Computed values

We ran r²SCAN+rVV10 on hexagonal Zr5Sn4 [P63/mcm, hexagonal] and found that its modulus of rigidity (G) is 71 GPa and its Young modulus is 177 GPa. We ran Boltzmann equation in r²SCAN on tetragonal Cd3BeS4 [I-42m, tetragonal] and found that its proportion of κ_L due to wave-like phonon tunnelling at 300 K (Boltzmann equation, r2SCAN) is 1.41 %, its ratio of the largest to the smallest principal lattice thermal conductivity at 300 K calculated with r2SCAN is 1.14, its lowest directional κ_L at 300 K (r2SCAN) is 5.90 W m⁻¹ K⁻¹, its mean relative phonon linewidth at 300 K (r2SCAN) is 1.3 % and its Tr(κ_L)/3 at 300 K from DFT (r2SCAN) and the Boltzmann transport equation is 6.44 W m⁻¹ K⁻¹. When zinc-blende GaAs [F-43m] is calculated with PBEsol, at 300 K with vibrations, the mean atomic volume at T = 300 K from the PBEsol functional with lattice vibrations is 22.81 Å^3/atom. Experiment gives it a volume of 22.59 Å³/atom (diffraction). We ran r2SCAN on the tetragonal CaMg4Au2(201) surface [P42/mnm, tetragonal] and found that its work function Φ is 3.5 eV. When Mo3Te4 [R-3] is calculated with r2SCAN, the transport spin polarisation P_t (negative for minority spin) is 0.00 %, the ω_p,min over all directions is 0.67 eV, the maximum directional plasma frequency ω_p,max is 1.09 eV, the ρλ figure of merit is 108.8 10⁻¹⁶ Ω m², the ρλ along the best axis is 91.4 10⁻¹⁶ Ω m² and the resistivity × electron MFP, worst axis is 176.1 10⁻¹⁶ Ω m². When K2AgRhBr6 [P-3m1] is calculated with r2SCAN, the high-frequency dielectric constant ε_∞ (r2SCAN) is 3.73. We ran r2SCAN on the trigonal VFe4Co(02-21) surface [P3m1, trigonal] and found that its surface energy per unit area is 2.8 J m⁻². When monoclinic Hg2Zn2Te3S [C2, monoclinic] is calculated with phonons at Γ and the response to a field (r²SCAN+rVV10), the static dielectric constant used in AMSET is 16.1 and the effective POP energy is 15 meV. When tetragonal RbGe [I41/acd, tetragonal] is calculated with r2SCAN, the mass density is 3.77 g cm⁻³, the E_hull (compound itself excluded from the hull) is 10 meV atom⁻¹ and the E_coh is 2.58 eV atom⁻¹. As measured, RbGe (cubic, P-43n) has a density of 3.63 g/cm³. When orthorhombic TiMoNi6 [Pmm2, orthorhombic] is calculated with r2SCAN, the mass density is 8.96 g cm⁻³, the E_hull (compound itself excluded from the hull) is 18 meV atom⁻¹, the E_coh is 5.02 eV atom⁻¹ and the total DOS at the Fermi energy is 0.76 per eV per atom. When monoclinic Cd2BeTe3 [Cc, monoclinic] is calculated with r²SCAN+rVV10, the formation energy per atom is -0.5 eV atom⁻¹. We ran r²SCAN+rVV10 on B3 BeSe and found that its mass density is 4.28 g cm⁻³, its E_hull (compound itself excluded from the hull) is -943 meV atom⁻¹ and its E_coh is 4.24 eV atom⁻¹. Experiment gives BeSe (F-43m) a density of 4.315 g/cm³ (sphalerite) and a cohesive energy of 3.76 eV per atom (heats of formation). When rhombohedral Mn3Co4Si [R-3m, rhombohedral] is calculated with r2SCAN, the mass density is 7.96 g cm⁻³, the E_hull (compound itself excluded from the hull) is 36 meV atom⁻¹, the E_coh is 4.46 eV atom⁻¹ and the total DOS at the Fermi energy is 0.54 per eV per atom. We ran r²SCAN+DMFT at 600 K with a fixed double counting, paramagnetic, from the conductivity under 0.5 eV on orthorhombic YCoCu [Imma, orthorhombic] (double counting: fixed, bands: r2scan, kelvin: 600, wavelength: 5000) and found that its plasma energy from the DMFT conductivity integrated up to 0.5 eV is 4.29 eV. When Zr2Al3 [Fdd2] is calculated with r²SCAN, for the best-conducting or the mean polarisation (remark: above a zero of ε1 at 0.94 eV that is too damped to count), the lowest plasmon energy for the most conductive or the average polarisation is 16.35 eV. When triclinic Ga2GeO5 [P-1, triclinic] is calculated with r2SCAN, the r2SCAN Boltzmann-transport lattice thermal conductivity κ_l along the best-conducting direction at 300 K is 11.44 W m⁻¹ K⁻¹. When Ca5PN5 [Pbcm] is calculated with r2SCAN, the modulus of rigidity (G) is 61 GPa and the Young modulus is 153 GPa. We ran r2SCAN on cubic Pt3Al and found that its formation energy per atom is -0.7 eV atom⁻¹. Measurements on Pt3Al (P4/mbm) find a formation enthalpy of -280 kJ/mol, or -0.7255 eV/atom (quoted from the de Boer 1988 and Pretorius 1991 compilations). We ran anisotropic Eliashberg theory in r²SCAN on hexagonal CuAs [P63/mmc, hexagonal] and found that its anisotropic Eliashberg T_c (r2SCAN, with any spin-orbit correction) is 5.2 K. When the trigonal Hf6N(0001) surface [P-31m, trigonal] is calculated with r2SCAN, the surface energy per unit area is 2.2 J m⁻². When Hg3GeO4 [P1] is calculated with r2SCAN, the formation energy per atom is -0.8 eV atom⁻¹. We ran r²SCAN+U on monoclinic CaV3O6 [P21/c, monoclinic] (remark: the magnetic order is undecided) and found that its magnetization M is 0.5 μB per atom. When TiMo3 [Immm] is calculated with G0W0@r²SCAN, the hot-electron lifetime at 2 eV (G0W0) is 12.2 fs, the inelastic mean free path (IMFP) of 2 eV electrons from G₀W₀ is 5.8 nm, the inelastic mean free path (IMFP) of 5 eV electrons from G₀W₀ is 1.1 nm, the G0W0 hole lifetime at 2 eV is 6.5 fs and the hole IMFP at 2 eV (G0W0) is 1.8 nm. When C15 LaNi2 is calculated with phonons alone in PBEsol, at 300 K, the electron MFP at 300 K is 5.3 nm. When the zincblende HgTe(210) surface is calculated with PBEsol, the surface energy per unit area is 0.3 J m⁻². When 2H-ZnS is calculated with r2SCAN, the high-frequency dielectric constant ε_∞ (r2SCAN) is 5.38. As measured, ZnS (phase not stated) has an electronic permittivity of 5.1 (square of refractive index). We ran r2SCAN on the orthorhombic Tb6Ni2Hg(101) surface [Immm, orthorhombic] (spin polarisation off) and found that its surface energy per unit area is 1.1 J m⁻². We ran r2SCAN on cubic CoNi3Si8 [Pm-3m, cubic] and found that its modulus of rigidity (G) is 86 GPa and its Young modulus is 221 GPa. When hexagonal ThZn3 [P63/mmc, hexagonal] is calculated with r2SCAN, the modulus of rigidity (G) is 27.9 GPa and the Young modulus is 75.8 GPa. We ran the Bethe-Salpeter equation (on r²SCAN's bands, from G0W0's gap) on polar orthorhombic HfO2 [Pca21, orthorhombic] and found that its computed first bright exciton energy (based on the G0W0 gap) is 6.08 eV. We ran PBEsol, from the optical spectrum on cubic Sc4RhIn [F-43m, cubic] (wavelength: 633, thickness: 10) and found that its free-carrier plasma frequency ω_p is 1.08 eV. When tetragonal Ag2InAlSe4 [I-4, tetragonal] is calculated with phonons at Γ and the response to a field (r²SCAN), the static dielectric constant used in AMSET is 9.7 and the effective POP energy is 24 meV.